{"formula": "N36 Sc17 Ti18", "sg": "C2/m", "case": "pH: 7", "xc": "a Pourbaix diagram (r²SCAN, with tabulated energies of ions and oxides)", "thermodynamic driving force for aqueous decomposition at pH 7 and a potential of 1.23 V [eV/atom]": 3.23, "mole fraction of constituent elements other than O and H leached or evolved as gas at 1.23 V, pH 7 [%]": 51, "volume of O-bearing solid corrosion products normalized to the volume of material consumed (pH 7, 1.23 V)": 1.6}